DFT results

rhombohedral Pt₂Ru₂GeSi in R3m
functional: SevenNet-l3i5 (machine-learned potential)
remark: without LO-TO splitting
ω_max(Γ): 388 1/cm

monoclinic W₂PtSi₃ in Cm
functional: PET-OMAD-S (machine-learned potential)
remark: without LO-TO splitting
ω_max(Γ): 407 1/cm

Lu2GaAlO6 in R3, on the lattice of In2GaAlO6
functional: MACE-MPA-0 (machine-learned potential)
remark: without LO-TO splitting
ω_max(Γ): 659 1/cm

BaCaZr2O6 in P4/mmm
functional: DFT-PBE
remark: without LO-TO splitting
ω_max(Γ): 764 1/cm

HfZrN in Cmmm, +2% uniaxial strain along [010], other dimensions held
functional: DFT-PBEsol
remark: without LO-TO splitting
ω_max(Γ): 552 1/cm

ZnSiN2 in P3m1, +2.25% biaxial strain in the (0001) plane
functional: MACE-MPA-0 (machine-learned potential)
remark: without LO-TO splitting
ω_max(Γ): 939 1/cm

delta′-NbN in P63/mmc, -1% biaxial strain in the (0001) plane
functional: DFT-PBEsol
remark: without LO-TO splitting
ω_max(Γ): 671 1/cm

Au2ClBr in P3m1
functional: DFT-PBEsol
remark: without LO-TO splitting
ω_max(Γ): 285 1/cm

Li3Pb in Fm-3m
functional: DFT-PBEsol
remark: without LO-TO splitting
ω_max(Γ): 343 1/cm

MgZnO2 in R3m, +2.4% biaxial strain in the (0001) plane, other dimensions held
functional: DFT (r2SCAN)
remark: without LO-TO splitting
ω_max(Γ): 527 1/cm

tetragonal Ca₂TiMoO₆ in P4/mmm
functional: PET-OMat-S (machine-learned potential)
remark: without LO-TO splitting
ω_max(Γ): 701 1/cm

rhombohedral Al₄C₂Ge in R3m
functional: PET-MAD-S 1.6 (machine-learned potential)
remark: without LO-TO splitting
ω_max(Γ): 831 1/cm

cubic BaSrTiNbO₆ in F-43m
functional: SevenNet-l3i5 (machine-learned potential)
remark: without LO-TO splitting
ω_max(Γ): 673 1/cm

trigonal VMoN₂ in P-3m1, +3% (0001) biaxial strain, out-of-plane dimension fixed
functional: DFT-PBEsol
remark: without LO-TO splitting
ω_max(Γ): 585 1/cm

tetragonal La₆ZnSiC₂ in P4/mmm
functional: SevenNet-l3i5 (machine-learned potential)
remark: without LO-TO splitting
ω_max(Γ): 391 1/cm

orthorhombic Li₂FeO₃ in Cmc2₁
functional: PET-OMat-S (machine-learned potential)
remark: without LO-TO splitting
ω_max(Γ): 654 1/cm

half-Heusler HfNiSn in F-43m
functional: DFT (r2SCAN)
remark: without LO-TO splitting
ω_max(Γ): 228 1/cm

BaSrTi2O6 in Fm-3m
functional: DFT-PBEsol
remark: without LO-TO splitting
ω_max(Γ): 781 1/cm

hexagonal WS₂ in P6₃/mmc, +2.4% (0001) biaxial strain, out-of-plane dimension fixed
functional: DFT (LDA)
remark: without LO-TO splitting
ω_max(Γ): 432 1/cm
experiment: unstrained WS2 (P63/mmc): highest zone-centre phonon 438.3 cm⁻¹ (powder, 300 K, infrared reflectance)

tetragonal AlBP₂ in P-4m2
functional: RPBE+D3
remark: without LO-TO splitting
ω_max(Γ): 665 1/cm

wurtzite ZnO in P63mc
functional: DFT-PBEsol
remark: without LO-TO splitting
ω_max(Γ): 531 1/cm
experiment: highest zone-centre phonon 551.7 cm⁻¹ (single crystal, 10 K, inelastic neutron scattering)

Cr3Fe3Ga2 in Amm2
functional: SevenNet-l3i5 (machine-learned potential)
remark: doubtful: it relaxed to a cell whose proportions differ from the given one's by over 8%; without LO-TO splitting
ω_max(Γ): 296 1/cm

AlTaO4 in I-4m2, on the lattice of ScTaO4
functional: MACE-MPA-0 (machine-learned potential)
remark: without LO-TO splitting
ω_max(Γ): 582 1/cm

KAg2PS4 in I-42m
functional: DFT-PBEsol
remark: without LO-TO splitting
ω_max(Γ): 515 1/cm